DFT results

Formula & Symmetry & Case & Method & Remark & Result & experimental value \\
\hline
Ba$_{4}$Cu$_{3}$Ge$_{20}$ & Pm$\bar{3}$n & - & rVV10 & - & cell parameter a 10.901 Å & a = 10.676 Å (diffraction) \\
C14 LaOs$_{2}$ & - & - & DFT-r2SCAN & - & ΔE$_{f}$ -0.06 eV/atom & - \\
NaCl-type BaS & - & using the r2SCAN-rVV10 relaxed structure & G0W0 and the Bethe-Salpeter equation, for the lowest exciton, which may be dark or indirect & estimated for the indirect exciton, with the direct one at 3.72 eV & theoretical optical bandgap 3.58 eV & band gap = 3.78 eV (rock salt, indirect) \\
orthorhombic ZnSb & - & - & PBE0 & - & volume per atom 24.6 Å3/atom & volume = 24.41 Å³/atom (diffraction) \\